Computed values

Compound & Space group & Functional & Result & observed \\
\hline
marcasite-type OsP$_{2}$ & - & vdW-DF-cx & lattice parameter a 5.108 Å; lattice constant b 5.908 Å; cell length c 2.923 Å & a = 5.101, b = 5.902, c = 2.918 Å (diffraction, on the paper's own axes) \\
CoSc$_{2}$ & I4/mcm & PBE+D3 & lattice parameter a 6.213 Å; cell length c 5.546 Å & a = 6.377, c = 5.618 Å (X-ray diffraction) \\
K3Nb2AsSe11 & Cc & BEEF-vdW & lattice parameter a 15.289 Å; lattice constant b 13.440 Å; cell length c 10.189 Å; β 99.74 deg & - \\
rock-salt CTh & - & OFR2 & lattice parameter a 5.323 Å & a = 5.338 Å (NaCl type) \\
bertrandite (Be$_{4}$H$_{2}$O$_{9}$Si$_{2}$) & - & SCAN & lattice parameter a 8.667 Å; lattice constant b 15.152 Å; cell length c 4.552 Å & a = 8.713, b = 15.268, c = 4.568 Å (diffraction, on the paper's own axes) \\
EuGa$_{2}$Se$_{4}$ & Fddd & RPBE & lattice parameter a 13.098 Å; lattice constant b 21.924 Å; cell length c 22.353 Å & a = 12.736, b = 21.336, c = 21.579 Å (diffraction, on the paper's own axes) \\
Bi$_{2}$O$_{5}$Sr$_{2}$ & Pnma & rev-vdW-DF2 & lattice parameter a 14.354 Å; lattice constant b 6.204 Å; cell length c 7.662 Å & a = 14.307 Å (powder XRD, on the paper's own axes) \\
Cl$_{2}$NbS$_{2}$ & C2/m & r2SCAN+D3 & lattice parameter a 6.256 Å; lattice constant b 11.104 Å; cell length c 6.665 Å; β 110.94 deg & a = 6.278, b = 11.091, c = 6.693 Å (crystal structure determination, on the paper's own axes) \\
akimotoite (MgO$_{3}$Si) & R$\bar{3}$ & PBE0 & lattice parameter a 4.724 Å; cell length c 13.561 Å & a = 4.728, c = 13.559 Å (ilmenite type) \\
CrCs$_{2}$O$_{4}$ & Pnma & GGA-PBE & lattice parameter a 8.591 Å; lattice constant b 6.417 Å; cell length c 11.456 Å & a = 8.363, b = 6.226, c = 11.135 Å (diffraction, on the paper's own axes) \\
Mn$_{3}$O$_{4}$ & I4$_{1}$/amd & AM05 & lattice parameter a 5.692 Å; cell length c 9.356 Å & a = 5.762, c = 9.47 Å (hausmannite) \\
BaHgSe$_{2}$ & Pmc2$_{1}$ & rev-vdW-DF2 & lattice parameter a 4.387 Å; lattice constant b 14.931 Å; cell length c 7.613 Å & a = 4.358, b = 14.881, c = 7.59 Å (153 K, diffraction, on the paper's own axes) \\
D019 Al$_{3}$La & - & LAK & lattice parameter a 6.798 Å; cell length c 4.572 Å & a = 6.662, c = 4.609 Å (hexagonal, Mg3Cd type) \\
LaPt & Cmcm & r2SCAN+D3 & lattice parameter a 3.960 Å; lattice constant b 11.101 Å; cell length c 4.520 Å & a = 3.974, b = 11.037, c = 4.558 Å (on the paper's own axes) \\
half-Heusler PtSnTi & - & MS2 & lattice parameter a 6.160 Å & a = 6.16 Å (diffraction) \\
spinel Cr$_{2}$S$_{4}$Zn & Fd$\bar{3}$m & r2SCAN+D4 & lattice parameter a 9.961 Å & a = 9.974 Å (kalininite) \\
B1 LaS & - & revTPSS & lattice parameter a 5.863 Å & a = 5.84 Å (rock-salt) \\
BiClTe & P6$_{3}$mc & GGA-PBEsol & lattice parameter a 4.229 Å; cell length c 12.697 Å & a = 4.241 Å \\
HoCoO3 & Pnma & BLYP & lattice parameter a 5.555 Å; lattice constant b 7.460 Å; cell length c 5.201 Å & a = 5.416, b = 7.375, c = 5.144 Å (diffraction, on the paper's own axes) \\
zircon-type AsO$_{4}$Y & - & revTPSS & lattice parameter a 7.105 Å; cell length c 6.313 Å & a = 7.039, c = 6.272 Å (chernovite, single crystal) \\
δ-CsI$_{3}$Pb & Pnma & r2SCAN+D3 & lattice parameter a 10.519 Å; lattice constant b 4.807 Å; cell length c 17.833 Å & a = 8.864, b = 12.484, c = 8.578 Å (295 K, diffraction, on the paper's own axes) \\
cyanospinel C$_{4}$CdK$_{2}$N$_{4}$ & - & r²SCAN & lattice parameter a 12.864 Å & a = 12.87 Å (H1_1 (spinel type), diffraction) \\
A15 Cr$_{3}$Si & - & PBE+D3 & lattice parameter a 4.468 Å & a = 4.56 Å (cubic) \\
ClOTi & Pmmn & LAK & lattice parameter a 3.455 Å; lattice constant b 3.776 Å; cell length c 8.018 Å & a = 3.786, c = 8.045 Å (orthorhombic undistorted, diffraction, on the paper's own axes) \\
C15 Bi$_{2}$Rb & - & BEEF-vdW & lattice parameter a 9.809 Å & a = 9.609 Å (C15) \\
La$_{4}$Ni$_{3}$O$_{10}$ & Cmce & PBE0 & lattice parameter a 5.404 Å; lattice constant b 27.847 Å; cell length c 5.507 Å & a = 5.413, b = 27.96, c = 5.462 Å (diffraction, on the paper's own axes) \\
SrB4O7 & Pmn21 & r2SCAN0 & lattice parameter a 10.664 Å; lattice constant b 4.403 Å; cell length c 4.211 Å & a = 10.706, b = 4.431, c = 4.237 Å (diffraction, on the paper's own axes) \\
hcp Ru & - & vdW-DF2 & lattice parameter a 2.793 Å; cell length c 4.400 Å & a = 2.704, c = 4.281 Å (hcp) \\
Nb & Im-3m & revTPSS & lattice parameter a 3.285 Å & a = 3.3 Å (293 K, X-ray diffraction) \\
Ba$_{2}$BiInS$_{5}$ & Cmc2$_{1}$ & HSEsol & lattice parameter a 4.132 Å; lattice constant b 18.226 Å; cell length c 12.705 Å & a = 4.253, b = 18.252, c = 12.685 Å (293 K, diffraction, on the paper's own axes) \\
Cs5P5Se12 & P-4 & revPBE+D3 & lattice parameter a 13.776 Å; cell length c 7.566 Å & a = 13.968, c = 7.546 Å (292 K, diffraction) \\
CsGdZnTe3 & Cmcm & HSE06+D3 & lattice parameter a 4.359 Å; lattice constant b 16.223 Å; cell length c 11.562 Å & a = 4.416, b = 16.715, c = 11.699 Å (153 K, X-ray diffraction, on the paper's own axes) \\